Simulation summary

Within PET-OMat-S (machine-learned potential), Hg2TeS [P-4m2] is found to have an atomic volume of 31.8 Å3/atom.
A two-dimensional crystal of ZnPb2O3 (in the unit cell of ZnSn2O3) was studied in PBE, where its E_vac − E_VBM equals 3.99 eV.
Cs2RbI3 [I4/mmm] was studied in SevenNet-l3i5 (machine-learned potential), where its bulk modulus B_0 equals 8 GPa.
Cu4Sn4AsP3 [P-43m] was studied in r2SCAN, where its atomic volume equals 20.9 Å3/atom.
Within SevenNet-l3i5 (machine-learned potential), Pb2SbTaO6 [Fm-3m] is found to have a formation energy from the elements of -1.62 eV atom⁻¹.
Within GFN1-xTB (tight binding), MnP-type NiSi (remark: doubtful: it relaxed to a cell whose proportions differ from the given one's by over 8%) is found to have an atomic volume of 13.9 Å3/atom. In experiments on it, the volume is 12.15 Å³/atom (diffraction).
Within LDA, ZnGeN2 [P-6m2] is found to have a DOS within ~0.2 eV of E_F of 0.418 states/eV per atom.
Within HSE06, Y2Sc5AlN8 [C222] is found to have a computed E_g of 1.20 eV.
Within PBE, NbW3CrN5 [P3m1] is found to have a DOS within ~0.2 eV of E_F of 0.591 states/eV per atom and a spin polarisation of the electronic states near the Fermi level of 27.76 %.
Ga3AlAs4 [R3m] was studied in PBEsol, where its electron effective mass equals 0.04 m_e.
GaAl3N4 [P-4m2] (at 10 GPa) was studied in PBEsol, where its computed E_g (direct) equals 3.260 eV. Experimentally, Al0.75Ga0.25N (alloy, wurtzite, P63mc) has a band gap of 5.25 eV (film, 300 K, deep-UV photoluminescence).
SrZn2N2 [P2/m] (uniaxially strained by +1.6% along [100], zero transverse strain) was studied in r2SCAN, where its DOS within ~0.2 eV of E_F equals 0.172 states/eV per atom, its strain energy per atom equals 1.395 meV per atom and its uniaxial normal stress (compression negative) equals 2.006 GPa.
Ca2SnTeO6 [C2/m] was studied in PBE, where its computed E_g (direct) equals 1.941 eV.
Within GFN1-xTB (tight binding), wurtzite CuI is found to have an atomic volume of 29.7 Å3/atom. Experiment gives it a volume of 28.51 Å³/atom (diffraction).
Within PBE, MgCdZn2Te4 [Pm] is found to have a formation energy from the elements of -0.55 eV atom⁻¹.
CoMg5O6 [P3m1] was studied in CHGNet 0.3.0 (machine-learned potential), where its lowest zone-center optical phonon frequency (negative if imaginary) equals 64.04 cm-1.